Simulation summary

formula & space group & system & experiment & method & remark & result \\
\hline
β-NaFeO2-type MgSiN$_2$(010) & - & 12.9 Å film & - & DFT (PBEsol) & - & conduction band minimum below the vacuum level 2.52 eV \\
cubic GaP & - & - & band gap = 2.2 eV (p-type) & GLLB-SC & - & calculated band-gap energy 2.54 eV \\
wurtzite AlN & - & nitrogen-site carbon (C$_{\mathrm{N}}$), 4.17% C & - & DFT (PBEsol) & - & total magnetization of the cell 1 μB; largest on-site spin moment 0.324 μB \\
Hf$_3$Zr$_2$C$_5$(010) & Immm, no. 71 & 4.6 Å film & - & DFT (PBEsol) & doubtful & density of electronic states g(E) within roughly 0.2 eV on either side of the Fermi level 0.117 states/eV per atom \\
GaTaC$_2$(11$\bar{2}$0) & R3m, no. 160 & 6.9 Å film & - & PBE0@PBE & - & VBM depth below vacuum 4.98 eV \\
BeOs$_2$Si & - & (110)-oriented film, about 8 Å thick (on the ordered crystal's own axes), with Cd for the outermost Be & - & vdW-DF-cx & - & calculated band-gap energy 0.00 eV \\
Ti3Sn & Pm-3m & neutral Ti vacancy, 32-atom cell & - & DFT (PBEsol) & - & average nearest-neighbor outward relaxation at the defect site -0.010 angstrom; displacement d$_{max}$ of the most displaced host atom 0.026 angstrom \\
PbSiGe$_2$(11$\bar{2}$0) & P3m1, no. 156 & 8.3 Å film & - & PET-OMAD-S (machine-learned potential) & - & surface formation energy 0.73 J m⁻² \\
Ge$_2$SbBiS$_5$ & P3m1, no. 156 & isolated sheet, 1 layer & - & HSE06@PBE & doubtful & conduction band minimum below the vacuum level 4.91 eV \\
GeSi$_2$N$_4$(010) & P2$_1$/m, no. 11 & 7.4 Å film & - & HSE06@PBE & - & conduction band minimum below the vacuum level 4.38 eV \\
SrAgSF & P4/nmm & (100) surface, 4.0 Å film & - & rev-vdW-DF2 & - & calculated minimum direct band gap 1.155 eV \\
MoTe$_2$ & P2$_1$/m, no. 11 & - & formation enthalpy = -84 kJ/mol (powder, 298.15 K, quoted from O'Hare and Hope) & PBE+D3(BJ) & - & ΔH$_f$ -0.25 eV atom⁻¹ \\